- tetragonal AlGaS5 in No. 82: PBEsol E_f -0.5 eV atom⁻¹
- rhombohedral SrNi2Al in No. 166: r2SCAN basal-plane ρλ 9.189 10⁻¹⁶ Ω m², ρλ product along [001] 59.64 10⁻¹⁶ Ω m²
- stannite-type CuMn2InSe4: PBEsol+U net magnetic moment μ 0.0 μ_B/atom
- D022 VNi3: N12 density of states N(E) averaged over approximately EF ± 0.4 eV 0.839 states/eV per atom
- tetragonal Cd3Sn2SeTe4 in No. 107: PET-OMAD-S (machine-learned potential) lowest optical phonon frequency at Γ (imaginary shown as negative) -44.35 1/cm
- monoclinic Ca3MgPSbI2 in No. 6: r2SCAN+rVV10 electron effective mass m* 0.42 m_0
- orthorhombic CuSn2 in No. 58: r2SCAN volume 22 Å3/atom
- monoclinic Mg5NiO6 in No. 12: PET-OMat-S (machine-learned potential) lowest optical phonon frequency at Γ (imaginary shown as negative) 213.8 1/cm
- AgAlS2 in R-3m: LDA (remark: doubtful: it includes the strain energy of another functional's geometry) E_f -0.8 eV atom⁻¹
- rhombohedral La2MnNiO6 in No. 148: HSE06 net magnetic moment μ 0.5 μ_B/atom [experiment: La2MnNiO6 (P21/c): saturation moment per atom 0.424 μB (polycrystal, magnetisation at 5 K and 5 T)]
- orthorhombic SrMgZn2H7F in No. 38: PET-MAD-S 1.6+D3(BJ) (machine-learned potential) (remark: doubtful: the cell and its end members may not have kept one structure) E_mix (ref. SrMgZn2F8 and SrMgZn2H8, both Cmmm) -7.908 meV per atom
- rhombohedral Na2ScO6I in No. 148: MS2 volume 12 Å3/atom
- wurtzite CdSe in P63mc, +2% uniaxial strain along [1-100]: M05-2X theoretical E_gap 3.8 eV [experiment: unstrained CdSe (P63mc): band gap 1.74 eV (300 K)]
- monoclinic CsCuF5 in No. 12, at the lattice parameters of CsAgF5: HISS (remark: doubtful) density of states N(E) averaged over approximately EF ± 0.2 eV 0.078 states/eV per atom
- rock-salt NaBr in Fm-3m, +1% uniaxial strain along [110]: r2SCAN mass per unit volume 3.260 g cm⁻³, average nearest-neighbor distance 2.962 angstrom, minimum first-shell distance around Na 2.962 angstrom, maximum distance from Na to its first-shell neighbors 2.975 angstrom, mean transverse normal strain -0.274 % [experiment: unstrained NaBr (rock salt, Fm-3m): density 3.203 g/cm³ (298 K, X-ray density)]
- trigonal Ta2TiSi2C5 in No. 156, (11-20) plane strained biaxially by -3%: HSE06 density of states N(E) averaged over approximately EF ± 0.2 eV 0.148 states/eV per atom, energy difference ΔE with respect to the unstrained lattice 27.70 meV per atom, half-trace of the in-plane stress tensor (compression negative) -11.83 GPa
- tetragonal ordered Sn0.125Ge0.75Si0.125 in No. 82, (001) plane strained biaxially by +1%: PBEsol volume 24 Å3/atom
- tetragonal Zr2PdAu in No. 123: r2SCAN density of states N(E) averaged over approximately EF ± 0.2 eV 0.958 states/eV per atom, Fermi velocity averaged over the Fermi surface 5.300 10⁵ m/s, C11 162.1 GPa, C12 96.86 GPa, C13 141.2 GPa, C33 203.7 GPa
- trigonal BaSr2ZnSi2O8 in No. 164, (11-20) plane strained biaxially by -1.5%: r2SCAN a-axis length 5.461 angstrom, cell parameter along the c axis 6.924 angstrom, mass per unit volume 5.150 g cm⁻³, average nearest-neighbor distance 1.836 angstrom, minimum first-shell distance around O 1.593 angstrom, maximum distance from O to its first-shell neighbors 1.641 angstrom
- Ti2Se in P63/mmc, on the lattice of Ti2S: PBEsol density of states N(E) averaged over approximately EF ± 0.2 eV 0.532 states/eV per atom
- tetragonal ordered Sn0.5Ge0.5S2 in No. 82: MVS (remark: doubtful) directionally averaged hole effective mass (harmonic mean) 1.598 m_0
- cubic WN in No. 221, (001) plane strained biaxially by +1%: PBEsol ρλ product along [001] 11.19 10⁻¹⁶ Ω m², energy difference ΔE with respect to the unstrained lattice 6.524 meV per atom, half-trace of the in-plane stress tensor (compression negative) 8.928 GPa
- tetragonal Rb2HfIBr5 in No. 107: r2SCAN (remark: without LO-TO splitting) top zone-centre optical mode 200 1/cm
- trigonal SrMn2Bi2 in No. 164: r2SCAN+SOC (remark: not the ground state) density of states N(E) averaged over approximately EF ± 0.2 eV 0.305 states/eV per atom, maximum site-projected spin moment 4.428 Bohr magnetons, maximum magnitude of the site-projected orbital moment 0.031 Bohr magnetons
- orthorhombic La6Tl3In in No. 25: PBEsol a-axis length 5.199 angstrom, cell parameter along the c axis 7.358 angstrom, mass per unit volume 8.341 g cm⁻³, average nearest-neighbor distance 3.113 angstrom
- trigonal BAl3P3Sb in No. 156: MACE-MPA-0 (machine-learned potential) C44 24.96 GPa, Poisson's ratio (Voigt–Reuss–Hill average) 0.366, HV (empirical estimate) 3.515 GPa, vL (polycrystal) 5.935 km/s, transverse acoustic velocity vT in polycrystalline form 2.726 km/s, Debye temperature ΘD from the average sound velocity 335.2 K
- rhombohedral InVO2 in No. 166, shear strain of +4.5% between the [0001] and [1-100] directions: HSE06 theoretical E_gap 0.0 eV
- Sr2FeCuO6 in R-3: PBEsol compression modulus 156 GPa
- monoclinic BiSbIn2S6 in No. 6: DD-r2SCANH theoretical E_gap 1.7 eV
- rhombohedral SrPbSSe in No. 160, at the lattice parameters of BaPbSSe: MN12-SX theoretical minimum direct energy gap 2.470 eV
- tetragonal CuCd2AlSe4 in No. 121: r2SCAN E_f -0.7 eV atom⁻¹
- Ti2VCN2 in Cm: r2SCAN theoretical E_gap 0.0 eV